DFT results

Q: What does PBE0@PBE give for GaIn2P3 (space group Cm, monoclinic)?
A: The computed lowest direct band-gap energy E_dir is 2.284 eV.

Q: What does DFT (PBEsol) give for AlBNSb (space group Pmm2, orthorhombic) (external pressure of 12 GPa)?
A: The lattice parameter along the a axis is 2.738 angstrom, the cell parameter along the b axis is 3.680 angstrom, the unit-cell parameter c is 5.168 angstrom, the crystal density is 5.535 g/cc, the mean distance to the closest neighbouring atom is 1.846 angstrom and the shortest N–X distance (X in the first shell) is 1.559 angstrom.

Task: estimate the PBE0 result for ordered Ge0.5Si2.5N4 (space group Pm, monoclinic) ((100) plane strained biaxially by -3.6%).
Answer: computed lowest direct band-gap energy E_dir 6.736 eV

Task: estimate the DFT (PBEsol) result for NbOs2 (space group Fd-3m, cubic).
Answer: volume 16 Å³/atom

Task: estimate the WC result for AgNaNb2O6 (space group R3, rhombohedral).
Answer: volume 12 Å³/atom

Q: What does r2SCAN meta-GGA give for GeMg3N6Si2 (space group P31m, trigonal)?
A: The computed bandgap is 1.4 eV.

Q: What does r2SCAN meta-GGA give for AgInSi (space group I4mm, tetragonal)?
A: The DOS near E_F (about ±0.2 eV) is 0.383 states/eV per atom and the mean Fermi velocity ⟨v_F⟩ is 10.93 10⁵ m/s.

Q: What does DFT (PBE) give for CrTiCN (space group Cm) (+2.4% uniaxial strain along [010])?
A: The DOS near E_F (about ±0.4 eV) is 0.300 states/eV per atom, the largest atomic spin magnetic moment is 1.952 Bohr magnetons, the elastic strain energy is 7.357 meV per atom and the axial stress under uniaxial loading (tensile positive) is 10.64 GPa.

Task: estimate the DFT (PBE) result for AgCrSe2 (space group R3m, rhombohedral) ((11-20) plane strained biaxially by -1.5%).
Answer: lattice parameter along the a axis 3.725 angstrom, unit-cell parameter c 20.76 angstrom, crystal density 6.251 g/cc, mean distance to the closest neighbouring atom 2.526 angstrom, shortest Cr–X distance (X in the first shell) 2.510 angstrom and longest Cr–neighbour distance in the first coordination sphere 2.582 angstrom
As measured, unstrained AgCrSe2 (R3m) has a = 3.681, c = 21.21 Å (300 K, diffraction).

Q: What does DFT (PBEsol) give for O3ZnZr (space group Pm-3m, cubic) (external pressure of 6 GPa)?
A: The lattice parameter along the a axis is 4.029 angstrom, the crystal density is 5.196 g/cc, the mean distance to the closest neighbouring atom is 2.181 angstrom and the mean Zn-site bond distance (CN = 12) is 2.849 angstrom.

Q: What does PET-MAD-S 1.6 (machine-learned potential) give for CsTlF3 (space group Fm-3m) (+2% biaxial strain in the (001) plane)?
A: The volume is 23 Å³/atom.

Task: estimate the r2SCAN meta-GGA result for CdHgSTe (space group P3m1, trigonal).
Answer: volume 31 Å³/atom

Task: estimate the HSE06 hybrid DFT result for WMoSe3Te (space group P3m1).
Answer: computed bandgap 1.1 eV

Q: What does DFT (PBEsol) give for ordered GeS0.5Te0.5 (space group Pm, monoclinic) ((001) plane strained biaxially by +1%)?
A: The longest Ge–neighbour distance in the first coordination sphere is 2.545 angstrom and the strain perpendicular to the (001) plane is -0.077 %.

Q: What does r2SCAN+D3(BJ)-ATM give for MoS4Ta (space group P-6m2, hexagonal)?
A: The DOS near E_F (about ±0.2 eV) is 0.372 states/eV per atom.

Task: estimate the vdW-DF-cx result for rock-salt OZn.
Answer: incompressibility 183 GPa
When it is measured, the bulk modulus is 202.5 GPa (powder, 300 K, high-pressure X-ray diffraction).

Q: What does DFT (PBE) give for K2O6SbTa (space group R-3, rhombohedral) (at the lattice parameters of Ag2TaSbO6) (remark: without LO-TO splitting)?
A: The ω_max(Γ) is 920 cm-1.

Q: What does PET-MAD-S 1.6 (machine-learned potential) give for W5Ge3Si7 (space group Fmm2) (-1% uniaxial strain along [100])?
A: The elastic strain energy is 1.851 meV per atom and the axial stress under uniaxial loading (tensile positive) is -4.290 GPa.

Task: estimate the PET-OMAD-S (machine-learned potential) result for BiGeSbTe4 (space group I-4m2, tetragonal).
Answer: lowest Γ-point phonon frequency excluding acoustic modes (imaginary reported as negative) -82.37 cm-1

Q: What does DFT (PBE) give for Fe3GeMn3Sn (space group P-6m2, hexagonal) (external pressure of 10 GPa)?
A: The DOS near E_F (about ±0.2 eV) is 0.782 states/eV per atom, the degree of spin polarisation around E_F is 22.19 % and the largest atomic spin magnetic moment is 1.758 Bohr magnetons.

Task: estimate the PET-MAD-S 1.6 (machine-learned potential) result for Bi7Pt4Sb (space group R3, rhombohedral) (remark: without LO-TO splitting).
Answer: ω_max(Γ) 152 cm-1

Task: estimate the r2SCANh result for O5TaV (space group Pmc21, orthorhombic).
Answer: computed lowest direct band-gap energy E_dir 2.887 eV

Q: What does r2SCAN meta-GGA give for TaVN2 (space group Pmm2) (remark: without LO-TO splitting)?
A: The ω_max(Γ) is 647 cm-1.

Task: estimate the DFT (PBE) result for marcasite-type RuSb2 ((100) plane strained biaxially by +0.75%) (remark: without LO-TO splitting).
Answer: ω_max(Γ) 230 cm-1